{"formula": "Sc2GaF9", "sg": "P-3m1", "xc": "PET-MAD-S 1.6 (machine-learned potential)", "ΔHf [eV/atom]": -3.82}
{"formula": "La2MnRh4B4", "sg": "C2/m", "xc": "MACE-MPA-0 (machine-learned potential)", "ΔHf [eV/atom]": -0.58}
{"formula": "Al3Ga5N7P", "sg": "P3m1, No. 156", "xc": "SOGGA11", "ΔHf [eV/atom]": -0.55}
{"formula": "In2Pt2Sr", "sg": "C2/m, No. 12", "xc": "HSE", "remark": "doubtful: it includes the strain energy of another functional's geometry", "ΔHf [eV/atom]": -0.78}
{"formula": "Pt3Ge2Si2", "sg": "C2/m, No. 12", "xc": "HSE", "remark": "doubtful: it includes the strain energy of another functional's geometry", "ΔHf [eV/atom]": -0.56}
{"formula": "Hf3MgN", "sg": "Cmcm, No. 63", "xc": "r²SCAN", "ΔHf [eV/atom]": -0.74}
{"formula": "Ga5HfMg2", "sg": "I4/mmm, No. 139", "xc": "r²SCAN+SOC", "remark": "doubtful: it includes the strain energy of another functional's geometry", "ΔHf [eV/atom]": -0.22}
{"formula": "SnZnAsSb", "sg": "I2_12_12_1, No. 24", "xc": "HSE", "remark": "doubtful: it includes the strain energy of another functional's geometry", "ΔHf [eV/atom]": -0.17}
{"formula": "Zn2Pd3AgSi4", "sg": "C2, No. 5", "xc": "rev-vdW-DF2", "remark": "doubtful: it includes the strain energy of another functional's geometry", "ΔHf [eV/atom]": -0.17}
{"formula": "α-Si3N4", "sg": "P31c, No. 159", "xc": "TM", "remark": "doubtful: it includes the strain energy of another functional's geometry", "ΔHf [eV/atom]": -1.21, "experimental value": "formation enthalpy = -828.7 kJ/mol (powder, 298.15 K, fluorine combustion calorimetry)"}
{"formula": "Al2GaP3", "sg": "C222_1, No. 20", "xc": "LDA", "remark": "doubtful: it includes the strain energy of another functional's geometry", "ΔHf [eV/atom]": -0.53}
{"formula": "Ag2Sc2Sr2Te3Se3", "sg": "Amm2, No. 38", "xc": "r²SCAN", "ΔHf [eV/atom]": -1.43}
{"formula": "Al2Ge2O7", "sg": "C2/c, No. 15", "xc": "SevenNet-l3i5 (machine-learned potential)", "ΔHf [eV/atom]": -2.26}
{"formula": "SmAsTe", "sg": "Pnma, No. 62", "xc": "SevenNet-l3i5 (machine-learned potential)", "ΔHf [eV/atom]": -1.23}
{"formula": "WTa2HfC4", "sg": "Cm, No. 8", "xc": "GGA-PBEsol", "ΔHf [eV/atom]": -0.59}
{"formula": "In2IrLa", "sg": "Cmcm, No. 63", "xc": "rev-vdW-DF2", "remark": "doubtful: it includes the strain energy of another functional's geometry", "ΔHf [eV/atom]": -0.51}